Formula  Space group  measured  Method  Remark  Magnetic moment [μB per atom]
CaBe2Te3  Imm2  -  HSE  -  0.00
Mg8Ag  Cmcm, #63  -  r²SCAN  -  0.00
ScAgAl2  P4/mmm, #123  -  r²SCAN  -  0.00
Ta2NbWS8  Imm2  -  rev-vdW-DF2  -  0.00
Al2S3  R-3m  -  HSE06+D3  -  0.00
Ni4BeZn3  P4/mmm  -  r²SCAN  -  0.00
La2MnZrO6  P21/c, #14  -  r2SCAN+U  -  0.00
ErNi2Ge2  I4/mmm, #139  -  r²SCAN  4f moments left out  0.00
monoclinic ZnAs2  -  -  r²SCAN  -  0.00
La3Ga5SnO14  P3  -  r²SCAN  -  0.00
Zr3NbC4  R-3m  -  r²SCAN  -  0.00
D011 NiAl3  -  -  r²SCAN  -  0.00
UHf4N6  Cmcm  -  r²SCAN  -  0.00
Bi10Se3  R-3m, #166  -  rev-vdW-DF2  -  0.00
pseudobrookite Fe2TiO5  -  -  r²SCAN  -  0.00
La4Cu2O  I4/mmm, #139  -  r²SCAN  -  0.00
Na2MgSnS4  C2, #5  -  r2SCAN+rVV10  -  0.00
LiY4Al3  Im-3m, #229  -  r²SCAN  -  0.00
HfPdCu  I4mm, #107  -  r²SCAN  -  0.00
κ-Zr9Mo4O3  -  -  r²SCAN  -  0.00
Cu2GaAlSe2S2  C2  -  r²SCAN  -  0.00
SnSbO2Cl  I4mm, #107  -  HSE06+D3  -  0.00
Ni6AlTe2  I4mm, #107  -  r2SCAN+rVV10  the magnetic order is undecided  0.00
Ca3Nb4O12F2  R-3m, #166  -  r²SCAN  -  0.00
Sr3Co2O6  C2/c, #15  Sr3Co2O6 (R-3c): saturation moment per atom = 0.4091 μB (powder, in a saturating field, SQUID magnetometry)  r2SCAN+U  -  0.00
CoP2  P21/c, #14  -  r²SCAN  -  0.00
Sc2Si  Pnma, #62  -  r²SCAN  -  0.61
TiSe3  P21/m, #11  -  r2SCAN+rVV10  -  0.00
Sc5GeTe4  I4/m, #87  -  r²SCAN  -  0.00
K3NaSn3Se8  P4/nbm  -  r2SCAN+rVV10  -  0.00
Mn2ScO6  P42/mnm, #136  -  r²SCAN  -  0.11
orthorhombic LaBO3  -  -  HSE  -  0.00